DFT results

When an ultrathin sheet of Br3F3Sc2 (space group R3, rhombohedral) (1 layer) is calculated with LDA (remark: doubtful: it includes the strain energy of another functional's geometry), the energy of formation is -3.02 eV per atom.

When a (110) slab of TaAs (tantalum monoarsenide) (space group I41md, tetragonal) (7.3 Å film) is calculated with HSE06, the work function is 4.22 eV.

When the point defect Cu_Ni (16-fold site) in Ni5Zr (space group F-43m, cubic) (1 in 20) is calculated with LDA, the lattice constant a is 6.547 Å, the mean distance from the doped site to its 16 nearest neighbours is 2.750 Å and the change in volume per atom is 0.318 %.

We ran PBE on BBaFO3Zn (space group P-6, hexagonal) and found that its volume is 14.1 Å³ per atom. Measurements on it find a volume of 13.59 Å³/atom (diffraction).

When BrGe2P (space group Pmn21, orthorhombic) is calculated with rev-vdW-DF2, the lattice constant a is 3.768 Å, the lattice constant b is 11.03 Å, the lattice constant c is 4.511 Å, the density is 4.537 g/cm³, the mean distance to the nearest neighbour is 2.501 Å and the mean spacing of the layers is 11.03 Å.

When the point defect I_Se in O2Sc2Se (space group I4/mmm, tetragonal) (1 in 5) is calculated with PET-OMAD-S (machine-learned potential), the substitution energy is 0.73 eV.

We ran PBE on the point defect P_S in Li2S (dilithium sulfide) (space group Immm, orthorhombic) (under +3.6% of biaxial strain in the (110) plane, 1 in 16) and found that its lattice constant a is 3.984 Å, its lattice constant b is 4.177 Å, its lattice constant c is 5.907 Å, its mean distance from the doped site to its 8 nearest neighbours is 2.570 Å and its change in volume per atom is -0.286 %.

We ran r2SCAN on the (110) surface of rutile GeO2 (space group P42/mnm) (6.3 Å film) and found that its electron affinity is 6.20 eV.

We ran LDA on the point defect Ga_i⁰ in CClGa (space group P-3m1, trigonal) (24-atom cell) and found that its density of states within about 0.4 eV of the Fermi level is 0.148 states/eV per atom.

We ran MACE-MPA-0 (machine-learned potential) on Zn4Ge2SnSiN8 (space group P1) and found that its shear modulus (Hill average) is 85.94 GPa, its Young's modulus (Hill average) is 219.3 GPa and its highest zone-centre vibration of the computed cell is 780.0 cm⁻¹.

We ran HSE06 on lonsdaleite elemental silicon and found that its computed band gap is 1.00 eV. Experiment gives Si (P63/mmc) a band gap of 1.2 eV (4-layer polytype, optical transmission).

We ran PBE+D3(BJ) on La4Al3GaO12 (space group R-3) and found that its computed band gap is 4.19 eV.